{"formula": "FePS3", "sg": "C2/m", "case": "under biaxial strain of -2.4% in the (001) plane", "xc": "DFT (LDA)", "remark": "not the ground state", "magnetic moment [μB per atom]": 0.00}
{"formula": "HfNb5N6", "sg": "C2/m", "xc": "DFT-PBE", "calculated band gap [eV]": 0.00}
{"formula": "Ba2Mn2Sb3Bi", "sg": "I4mm", "case": "under biaxial strain of -3% in the (001) plane", "xc": "PET-OMat-S (machine-learned potential)", "volume [Å³ per atom]": 30.4}
{"formula": "TiSn3S8", "sg": "R-3m", "case": "at the lattice parameters of ZrSn3S8", "xc": "DFT-PBE", "remark": "without LO-TO splitting", "highest zone-center phonon [cm⁻¹]": 307}
{"formula": "PbC2SiO8", "sg": "P3m1", "xc": "SevenNet-0 (machine-learned potential)", "volume [Å³ per atom]": 18.2}
{"formula": "zincblende CdTe", "sg": "F-43m", "xc": "AM05", "volume [Å³ per atom]": 34.8, "experiment": "volume 34.01 Å³/atom (diffraction)"}
{"formula": "InNaO", "sg": "P4/mmm", "case": "under biaxial strain of +0.5% in the (001) plane", "xc": "DFT-PBEsol", "strain normal to the (001) plane [%]": -0.094}
{"formula": "SbRhS4", "case": "2D sheet", "xc": "DFT-PBEsol", "electron affinity [eV]": 5.51}
{"formula": "Pb2ZrTiO6", "sg": "Pmm2", "xc": "DFT (r2SCAN)", "lattice constant a [Å]": 4.030, "lattice constant b [Å]": 7.975, "lattice constant c [Å]": 4.299, "density [g/cm³]": 7.806, "mean distance to the nearest neighbour [Å]": 2.039, "shortest distance from O to its first shell of neighbours [Å]": 1.763}
{"formula": "MnBi2Te4", "case": "2D sheet, +1.6% in-plane biaxial strain", "xc": "DFT-PBEsol", "magnetic moment [μB per atom]": 0.71}
{"formula": "Na2CoFeF6", "sg": "C2/m", "xc": "DFT-PBE", "mean distance from the Co site to its 6 nearest neighbours [Å]": 2.096}
{"formula": "Li2F", "sg": "P-3m1", "case": "+1.6% [11-20] uniaxial strain", "xc": "DFT-PBE", "volume [Å³ per atom]": 12.4}
{"formula": "Ti2Mo2Co5Ni", "sg": "P4/mmm", "xc": "SevenNet-0 (machine-learned potential)", "remark": "without LO-TO splitting", "highest zone-center phonon [cm⁻¹]": 246}
{"formula": "CaSrF2I2", "sg": "R-3m", "xc": "PET-MAD-S 1.6+D3(BJ) (machine-learned potential)", "remark": "without LO-TO splitting", "highest zone-center phonon [cm⁻¹]": 268}
{"formula": "Pb6SeS2Te3", "sg": "P31m", "xc": "DFT-PBE", "calculated band gap [eV]": 1.11}
{"formula": "rocksalt AlP", "xc": "DFT (r2SCAN)", "bulk modulus [GPa]": 110, "experiment": "AlP (F-43m): bulk modulus 95 GPa"}
{"formula": "TiMo", "sg": "Cmmm", "case": "-0.5% [010] uniaxial strain", "xc": "DFT-PBE", "volume [Å³ per atom]": 15.9}
{"formula": "3C-GeC", "xc": "DFT-PBEsol", "calculated smallest direct gap [eV]": 3.413}
{"formula": "InTe", "sg": "Fm-3m", "xc": "DFT-PBE", "bulk modulus [GPa]": 40, "experiment": "bulk modulus 69.7 GPa (6-coordinate)"}
{"formula": "α-WP2", "case": "-0.75% [100] uniaxial strain", "xc": "PET-OMat-S (machine-learned potential)", "energy relative to the unstrained cell [meV/atom]": 0.766, "uniaxial stress, positive in tension [GPa]": -2.246}
{"formula": "HfSnSe3Te", "sg": "P3m1", "xc": "r2SCAN+rVV10", "remark": "doubtful: it includes the strain energy of another functional's geometry", "formation energy [eV per atom]": -0.85}
{"formula": "BN", "sg": "P-6m2", "case": "under an applied pressure of 4 GPa", "xc": "GFN1-xTB (tight binding)", "volume [Å³ per atom]": 8.0, "experiment": "BN (F-43m) at ambient pressure: volume 5.91 Å³/atom (diffraction)"}
{"formula": "Al3PAs2", "sg": "I-4m2", "case": "+1.2% [001] uniaxial strain", "xc": "HSE06@PBE", "calculated band gap [eV]": 2.10}
{"formula": "SnSi2C3", "sg": "Cmc2_1", "xc": "PET-OMAD-S (machine-learned potential)", "volume [Å³ per atom]": 11.9}